When cubic perovskite KPbCl3 is calculated with HSE06@PBE, the calculated Eg^dir is 2.756 eV.
When CoNiSi4 (space group R-3m) ((0001) plane strained biaxially by +1%) is calculated with GFN1-xTB (tight binding), the total energy per atom referenced to zero strain is 1.910 meV per atom and the half-trace of the in-plane stress tensor (compression negative) is 1.956 GPa.
We ran MS2 on Ba2ZrSnO6 (space group P4/mmm) and found that its electron band mass is 0.32 m0.
When Li2Ga (space group P-62m) is calculated with WC, the calculated E_gap is 0.0 eV.
We ran optB88-vdW on In2GaP3 (space group P3m1) and found that its calculated E_gap is 0.6 eV.
We ran revPBE on TaReS2Se2 (space group P3m1) and found that its electronic DOS in a window of about ±0.2 eV centered on the Fermi energy is 0.761 states/eV per atom.
We ran RPBE+D3 on InB3P4 (space group P-43m) and found that its lowest q = 0 optical phonon frequency ν_opt (minus sign if imaginary) is 133.1 cm^-1.
We ran PBE on 4H-ZnS (space group P63mc) (started as P63mc) (remark: doubtful: it includes the strain energy of another functional's geometry) and found that its formation energy from the elements is -0.8 eV per atom. Experimentally, ZnS (F-43m) has a formation enthalpy of -206 kJ/mol (298 K, thermochemical tables).
When TiGeO4 (space group P-42_1m) is calculated with PBE0, the calculated Eg^dir is 3.951 eV.
When CuSnO2 (space group P4mm) is calculated with LDA, the mean Fermi velocity ⟨vF⟩ is 3.444 10⁵ m/s.
When TiTaW2 (space group Cmm2) is calculated with PET-OMat-S (machine-learned potential), the bulk modulus K is 202 GPa.
We ran CHGNet 0.3.0 (machine-learned potential) on BaSrTi2O6 (space group Fm-3m) (uniaxial strain ∥ [001]: -1%) and found that its volume is 13 Å³ per atom.
We ran CHGNet 0.3.0 (machine-learned potential) on Ba2FeWO6 double perovskite (space group Fm-3m) ((001) plane strained biaxially by -1%) and found that its total energy per atom referenced to zero strain is 0.539 meV per atom and its half-trace of the in-plane stress tensor (compression negative) is -0.928 GPa.
We ran PBEsol on rutile TiO2 (space group P42/mnm) and found that its lowest q = 0 optical phonon frequency ν_opt (minus sign if imaginary) is 89.37 cm^-1.
We ran PBEsol on NbRuCo3Cu3 (space group P-4m2) and found that its volume is 12 Å³ per atom.
We ran LDA on ordered Hf0.5Ti0.5Se2 (space group C2/m) (remark: doubtful: it includes the strain energy of another functional's geometry) and found that its formation energy from the elements is -1.3 eV per atom.
When S (space group R-3m) is calculated with PBE+D3(BJ), the calculated density is 3.240 g/cm3, the mean nearest-neighbour distance is 2.543 Å, the a is 3.567 Å, the c lattice constant is 4.474 Å and the minimum distance from S to any other atom is 2.543 Å. As measured, S (S8 molecular solid, Fddd) has a density of 2.07 g/cm³ (298 K).
When HgNCl (space group P2_1/c) (pressure: 4 GPa) is calculated with HSE06@PBE, the calculated Eg^dir is 2.373 eV.
When zinc-blende AlAs (space group F-43m) is calculated with HSE06@PBE, the calculated Eg^dir is 2.524 eV. In the lab, it shows a smallest direct gap of 3.0 eV (approximate).
When H3AlO3 (space group P2_12_12_1) ((001) plane strained biaxially by -2%) is calculated with LDA (remark: doubtful), the hole conductivity effective mass (directional harmonic mean) is 2.062 m0.
When ordered Ge0.5Si0.5C (space group P3m1) ((0001) plane strained biaxially by +1%) is calculated with GFN1-xTB (tight binding), the volume is 12 Å³ per atom.
We ran rVV10 on RuMnO4 (space group Cmmm) (remark: doubtful) and found that its magnetic moment per atom is 0.2 Bohr magnetons per atom.
We ran PBEsol on a sheet of TiSSe and found that its work function φ is 5.5 eV.
When Co3Au3Sn2 (space group R-3m) (fixed Co3Cu3Sn2 cell) is calculated with PBEsol, the magnetic moment per atom is 0.1 Bohr magnetons per atom.
When Sr2PbSnO6 (space group I4/m) is calculated with PBEsol, the electron band mass is 0.26 m0.
We ran PBE on ScY2AlO6 (space group R3) and found that its formation energy from the elements is -3.3 eV per atom.
When CaCo2Ge2O8 (space group Cc) is calculated with PBE+U, the formation energy from the elements is -2.0 eV per atom.
When Al3BP4 (space group R3m) is calculated with PBEsol, the electron band mass is 0.34 m0.
We ran rigid-ion Morse (force field) on BaCaZr2O6 (space group Amm2) and found that its E − E(P4/mmm, form 1) is -4.75 meV per atom.
We ran PBE on Ti2NbMoSi4 (space group Pmm2) and found that its calculated density is 5.461 g/cm3 and its mean nearest-neighbour distance is 2.613 Å.
When MgCdAl4O8 (space group F-43m) ((001) plane strained biaxially by +3%) is calculated with PBE, the total energy per atom referenced to zero strain is 10.92 meV per atom and the half-trace of the in-plane stress tensor (compression negative) is 5.664 GPa.
We ran PBE on Y2TaNbO8 (space group C222) (-1.2% uniaxial strain along [001]) and found that its volume is 15 Å³ per atom.